tetragonal ordered ZnS0.8Te0.2 [I-4m2], (001)-plane biaxial strain: -3% by DFT (LDA) => a 3.749 angstrom, c lattice constant 28.02 angstrom, density 4.914 g cm⁻³, average nearest-neighbor distance 2.319 angstrom, shortest Zn–neighbor distance in the first coordination shell 2.295 angstrom, maximum distance from Zn to its first-shell neighbors 2.528 angstrom
tetragonal manganese dioxide [P42nm] by DFT-r2SCAN => a 4.392 angstrom, c lattice constant 2.863 angstrom, density 5.229 g cm⁻³, average nearest-neighbor distance 1.865 angstrom, shortest O–neighbor distance in the first coordination shell 1.865 angstrom, maximum distance from O to its first-shell neighbors 1.895 angstrom [experiment: MnO2 (pyrolusite (β), P42/mnm): density 5.118 g/cm³ (298 K)]
Li5Ni9As7 [P-6] by DFT-PBE => a 9.361 angstrom, c lattice constant 3.804 angstrom
monoclinic ordered LiTa0.5Nb0.5O3 [C2] by DFT-PBEsol => a 5.040 angstrom, unit-cell parameter b 9.594 angstrom, c lattice constant 5.045 angstrom, density 5.350 g cm⁻³, average nearest-neighbor distance 1.978 angstrom
orthorhombic ordered Sc0.75In0.25N [Cmmm] by DFT-PBE => a 6.413 angstrom, unit-cell parameter b 9.162 angstrom, c lattice constant 3.230 angstrom, density 5.349 g cm⁻³, average nearest-neighbor distance 2.252 angstrom, shortest In–neighbor distance in the first coordination shell 2.314 angstrom
Fe3CoB4 [Pm], -1.5% biaxial strain in the (001) plane by DFT-PBE => a 3.911 angstrom, unit-cell parameter b 2.926 angstrom, c lattice constant 5.463 angstrom, density 7.165 g cm⁻³, average nearest-neighbor distance 1.942 angstrom, shortest Co–neighbor distance in the first coordination shell 2.091 angstrom
klockmannite copper monoselenide [P63/mmc], (0001)-plane biaxial strain: +0.75% by DFT-r2SCAN => a 4.017 angstrom, c lattice constant 17.29 angstrom, density 5.877 g cm⁻³, average nearest-neighbor distance 2.377 angstrom, shortest Se–neighbor distance in the first coordination shell 2.319 angstrom, maximum distance from Se to its first-shell neighbors 2.472 angstrom [experiment: unstrained CuSe (klockmannite (α), P63/mmc): density 5.99 g/cm³; unstrained CuSe (klockmannite, approximately B18 type, P63/mmc): a = 3.94, c = 17.25 Å (subcell; superstructure a'=12a)]
monoclinic InAl5 [P2/m] by DFT-PBE => a 5.133 angstrom, unit-cell parameter b 2.979 angstrom, c lattice constant 7.203 angstrom, density 3.764 g cm⁻³, average nearest-neighbor distance 2.861 angstrom, conventional unit-cell parameter β 90.69 deg
KLaTi2O6 [Pmm2] by DFT-PBEsol => a 3.884 angstrom, unit-cell parameter b 7.801 angstrom, c lattice constant 3.887 angstrom, density 5.212 g cm⁻³, average nearest-neighbor distance 2.082 angstrom
trigonal Ge2Si [P3m1] by DFT-PBEsol => a 3.961 angstrom, c lattice constant 19.37 angstrom, density 4.375 g cm⁻³, average nearest-neighbor distance 2.412 angstrom, shortest Si–neighbor distance in the first coordination shell 2.398 angstrom, maximum distance from Si to its first-shell neighbors 2.419 angstrom
rhombohedral RhCo [R-3m], under uniaxial strain of +2% in the [1-100] direction by DFT-PBEsol => a 2.639 angstrom, c lattice constant 12.44 angstrom, density 10.89 g cm⁻³, average nearest-neighbor distance 2.565 angstrom, shortest Co–neighbor distance in the first coordination shell 2.565 angstrom, maximum distance from Co to its first-shell neighbors 2.639 angstrom
tetragonal Li2SrTaNbO7 [I4mm], under uniaxial strain of -3% in the [001] direction by DFT-PBEsol => a 3.965 angstrom, c lattice constant 17.54 angstrom, density 5.871 g cm⁻³, average nearest-neighbor distance 2.023 angstrom, shortest Li–neighbor distance in the first coordination shell 2.034 angstrom, maximum distance from Li to its first-shell neighbors 2.034 angstrom
K3NaCrCl6 [R-3m], at 2 GPa by DFT-r2SCAN => a 12.32 angstrom, c lattice constant 6.559 angstrom, density 2.340 g cm⁻³, average nearest-neighbor distance 2.660 angstrom, shortest Cl–neighbor distance in the first coordination shell 2.507 angstrom, maximum distance from Cl to its first-shell neighbors 2.507 angstrom
orthorhombic CaPbTi2O6 [Pmm2], at a pressure of 2.5 GPa by DFT-PBE => a 3.763 angstrom, unit-cell parameter b 7.616 angstrom, c lattice constant 4.527 angstrom, density 5.619 g cm⁻³, average nearest-neighbor distance 1.972 angstrom, mean Ti-site bond distance (CN = 6) 2.062 angstrom
magnetite (ferrosoferric oxide) by DFT-PBE => a 8.402 angstrom, density 5.186 g cm⁻³, average nearest-neighbor distance 1.936 angstrom [experiment: a = 8.396 Å, density 5.18 g/cm³ (298 K)]
Re3B [Cmcm], at 15 GPa by DFT-r2SCAN => a 2.865 angstrom, unit-cell parameter b 9.249 angstrom, c lattice constant 7.199 angstrom, density 19.83 g cm⁻³, average nearest-neighbor distance 2.206 angstrom, shortest Re–neighbor distance in the first coordination shell 2.192 angstrom [experiment: Re3B (Cmcm): a = 2.89, b = 9.313, c = 7.258 Å (diffraction, on the paper's own axes); Re3B (orthorhombic, Cmcm) at ambient pressure: density 19.36 g/cm³ (theoretical density)]
cubic Er2Fe8Co13B6 [Fm-3m] by DFT-PBE => a 10.72 angstrom
tetragonal Sr2HfMnO6 [P4/mmm], (001)-plane biaxial strain: -2.4% by DFT-PBEsol (remark: not the ground state) => a 3.893 angstrom, c lattice constant 7.888 angstrom, density 7.011 g cm⁻³, average nearest-neighbor distance 2.065 angstrom, shortest Hf–neighbor distance in the first coordination shell 1.946 angstrom, maximum distance from Hf to its first-shell neighbors 2.088 angstrom
LuPdIn [P-62m], -1% biaxial strain in the (0001) plane by DFT-r2SCAN => a 7.550 angstrom, c lattice constant 3.759 angstrom, density 10.64 g cm⁻³, average nearest-neighbor distance 2.828 angstrom, shortest In–neighbor distance in the first coordination shell 2.730 angstrom, maximum distance from In to its first-shell neighbors 2.824 angstrom [experiment: unstrained LuPdIn (Fe2P type, P-62m): a = 7.629, c = 3.684 Å]
trigonal LaSc3B4O12 by DFT-PBEsol => a 9.832 angstrom, c lattice constant 7.921 angstrom, density 3.824 g cm⁻³, average nearest-neighbor distance 1.536 angstrom [experiment: LaSc3B4O12 (monoclinic, C2/c): density 3.8 g/cm³ (single crystal, undoped)]
orthorhombic VCuO4 [Imma], under uniaxial strain of +1% in the [001] direction by DFT-r2SCAN => a 5.609 angstrom, unit-cell parameter b 6.130 angstrom, c lattice constant 7.611 angstrom, density 4.530 g cm⁻³, average nearest-neighbor distance 1.756 angstrom, shortest V–neighbor distance in the first coordination shell 1.673 angstrom
CaZrO2I2 [P4mm], at 2 GPa by PBE+D3(BJ) => a 3.780 angstrom, c lattice constant 8.768 angstrom, density 5.529 g cm⁻³, average nearest-neighbor distance 2.504 angstrom
cubic YFe3Ni4O12 [Im-3] by PBE+U => a 7.403 angstrom
Na4Mn4PAs3 [P4mm] by DFT-PBEsol => a 3.994 angstrom, c lattice constant 13.95 angstrom, density 4.233 g cm⁻³, average nearest-neighbor distance 2.629 angstrom
rhombohedral Rb3Co2NiF9 [R-3m] by PBE+U => a 6.065 angstrom, c lattice constant 22.55 angstrom
orthorhombic ZrTiNiSi3 [Amm2] by DFT-PBEsol => a 3.595 angstrom, unit-cell parameter b 3.719 angstrom, c lattice constant 13.27 angstrom, density 5.281 g cm⁻³, average nearest-neighbor distance 2.528 angstrom
MnI2 [C2/m], +1.6% uniaxial strain along [010] by rev-vdW-DF2 => a 7.079 angstrom, unit-cell parameter b 4.150 angstrom, c lattice constant 6.720 angstrom, density 5.194 g cm⁻³, average nearest-neighbor distance 2.884 angstrom, shortest Mn–neighbor distance in the first coordination shell 2.884 angstrom [experiment: unstrained MnI2 (P-3m1): density 5.01 g/cm³]
rhombohedral ordered Ge0.5Si2.5N4 [R-3m] by DFT-PBE => a 5.575 angstrom, c lattice constant 13.72 angstrom, density 4.385 g cm⁻³, average nearest-neighbor distance 1.833 angstrom
trigonal AgPd2AuIn2 [P3m1], (11-20)-plane biaxial strain: +0.8% by DFT-PBEsol => a 4.583 angstrom, c lattice constant 5.715 angstrom, density 12.04 g cm⁻³, average nearest-neighbor distance 2.761 angstrom, shortest Ag–neighbor distance in the first coordination shell 2.745 angstrom, maximum distance from Ag to its first-shell neighbors 3.402 angstrom
monoclinic Ni3Au3Sn2 [Pm], (001)-plane biaxial strain: +1% by DFT-PBEsol => a 5.549 angstrom, unit-cell parameter b 4.271 angstrom, c lattice constant 5.483 angstrom, density 13.48 g cm⁻³, average nearest-neighbor distance 2.612 angstrom, shortest Sn–neighbor distance in the first coordination shell 2.554 angstrom
TaNbS5 [Imma], at 1 GPa by DFT-PBE => a 4.824 angstrom, unit-cell parameter b 9.462 angstrom, c lattice constant 15.06 angstrom, density 4.194 g cm⁻³, average nearest-neighbor distance 2.339 angstrom, shortest Ta–neighbor distance in the first coordination shell 2.221 angstrom
rhombohedral ordered InTe0.5Se0.5 [R3m], at a pressure of 4 GPa by r²SCAN+D3(BJ) => a 4.054 angstrom, c lattice constant 24.57 angstrom, density 6.212 g cm⁻³, average nearest-neighbor distance 2.691 angstrom, shortest Se–neighbor distance in the first coordination shell 2.637 angstrom, maximum distance from Se to its first-shell neighbors 2.637 angstrom